Calculated properties

CrTi₂N₄ (chromium titanium nitride) (space group Fd3̄m, no. 227), (111) face by r2SCAN meta-GGA => surface energy γ 1.32 J m⁻²
F1 Mg2 N1 (space group P3̄m1, no. 164) by r2SCAN meta-GGA => atomic volume 12.0 Å³/atom; vs lab value: F1 Mg2 N1 (I41/amd): volume = 11.00 Å³/atom (diffraction)
Al₂ZrO₅ (aluminum zirconium oxide) (space group Pmmn, no. 59) by HSE06 hybrid DFT => calculated smallest direct gap 5.26 eV, calculated band gap including spin-orbit coupling 5.26 eV
La-Al compound La₅Al₁₂ (space group I4̄m2, no. 119) by r2SCAN meta-GGA => ΔHf -0.49 eV per atom
CaMnNbN₃ (calcium manganese niobium nitride) (space group Cc, no. 9) by HSE06 hybrid DFT => HSE06-calculated average altermagnetic (AM) splitting of opposite-spin bands 0.079 eV
Ge1 O4 Ru1 (space group Cmmm, no. 65) by r2SCAN meta-GGA => atomic volume 10.0 Å³/atom
Ag-Al compound Ag₂Al (space group Immm, no. 71), spin-unpolarized by r2SCAN meta-GGA => ΔHf -0.04 eV per atom
AlSe (aluminum selenide) (space group P6₃/mmc, no. 194) by r2SCAN+rVV10 => crystal density 3.51 g/cm³, cohesive energy of the solid 4.04 eV per atom
γ-GaSe (space group R3m) by G0W0 with the Wannier-Mott model (from r2SCAN) (remark: with the binding by the Wannier-Mott model) => calculated optical bandgap at the G0W0/BSE level 2.05 eV; vs lab value: band gap = 2.0 eV
CrB-type YSi (space group Cmcm, no. 63) by r2SCAN meta-GGA => ΔHf -0.90 eV per atom; vs lab value: formation enthalpy = -135 kJ/mol (298 K)
Na4MgWO6 (space group Fdd2), (103) surface by r2SCAN+rVV10 => surface energy γ 0.95 J m⁻²
Cu₂MnTiO₆ (copper manganese titanium oxide) (space group P1̄, no. 2) by r2SCAN+U => magnetization M 0.00 μB/atom
K₂HgSnTe₄ (potassium mercury tin telluride) (space group I4̄2m, no. 121), (100) face by r2SCAN+rVV10 => surface energy γ 0.31 J m⁻²
Ag3As2 (space group Pbcm) by r2SCAN+rVV10 => atomic volume 19.3 Å³/atom
Fe-Ir-Be compound Fe₂IrBe (space group F4̄3m, no. 216) by r2SCAN meta-GGA => atomic volume 11.7 Å³/atom
Cu₂Co₃O₅ (copper cobalt oxide) (space group P3m1, no. 156) by r2SCAN+U => ΔHf -1.05 eV per atom
Si1 Te3 (space group P4₁, no. 76) by r2SCAN meta-GGA => calculated smallest direct gap 1.67 eV
Ti₃V₂N₅ (titanium vanadium nitride) (space group P2/c, no. 13), (201) face by r2SCAN meta-GGA => surface energy γ 1.86 J m⁻²
Cs1 Fe1 O5 P1 (space group P1̄, no. 2) by r2SCAN+U => atomic volume 16.7 Å³/atom
RuNbO₅ (ruthenium niobium oxide) (space group Cc, no. 9) by r2SCAN+rVV10 => ΔHf -1.97 eV per atom
CrGa₄Ge (chromium gallium germanide) (space group C2, no. 5) by r2SCAN meta-GGA => crystal density 6.21 g/cm³, ΔE vs. competing phases 109 meV per atom, cohesive energy of the solid 3.10 eV per atom, electronic density of states at the Fermi level N(EF) 0.31 per eV per atom
La2Ag8Sn2O11 (space group P1) by r2SCAN+rVV10 => calculated band gap 0.78 eV
Au₆AlSi (gold aluminum silicide) (space group Fm3̄m, no. 225) by r2SCAN meta-GGA => magnetization M 0.00 μB/atom
Mn₃Cu₄Si (manganese copper silicide) (space group P6̄m2, no. 187), (101̄0) face by r2SCAN meta-GGA => surface energy γ 1.37 J m⁻²
InSn₂Sb (indium tin antimonide) (space group Pmmn, no. 59), start: HSE06 by G0W0 from HSE06 with spin-orbit coupling => class margin from G₀W₀ quasiparticle energies 0.19 eV, E_inv (G0W0, negative for inverted bands) -0.19 eV, persistent inversion energy in the single-shot GW approximation -0.19 eV
CsSrBr₃ (cesium strontium bromide) (space group Pnma, no. 62) by the RPA on formation and cohesion (on r2SCAN's orbitals) => random-phase-approximation (RPA) formation energy -2.32 eV per atom
CoMnS₂ (cobalt manganese sulfide) (space group R3m, no. 160) by r2SCAN meta-GGA => magnetization M 0.00 μB/atom
VSI (space group C2/m), transition: either by HSE06 fit to orders => mean-field magnetic ordering temperature from HSE06 energy mapping 832 K, paramagnetic Curie temperature θp by energy-mapping analysis with HSE06 832 K, width of the magnon spectrum from mapping HSE06 energies of magnetic orders onto a spin model 350 meV
NaTlBr₄ (sodium thallium bromide) (space group P2₁/c, no. 14), (110) face by r2SCAN+rVV10 => surface energy γ 0.15 J m⁻²
Mn₂FeRhSi (manganese iron rhodium silicide) (space group P2₁, no. 4), element: N by the filling of voids (a learned potential's choice of filling) => moles of N atoms taken up per mole of host formula units 0.5
LaCuO₃ (lanthanum copper oxide) (space group R3̄c, no. 167), start: r²SCAN by G0W0 from r2SCAN => G0W0 quasiparticle band gap (r2SCAN starting point) 1.16 eV, spin-conserving Eg^dir (G0W0/r²SCAN) 1.64 eV, splitting between majority- and minority-spin conduction band minima in r²SCAN-based G0W0 0.00 eV, valence band edge spin splitting (G0W0 on r2SCAN) 0.00 eV
ZnAuF₃ (zinc gold fluoride) (space group P4₂/mmc, no. 131) by r2SCAN meta-GGA => crystal density 6.21 g/cm³, ΔE vs. competing phases 197 meV per atom, cohesive energy of the solid 3.18 eV per atom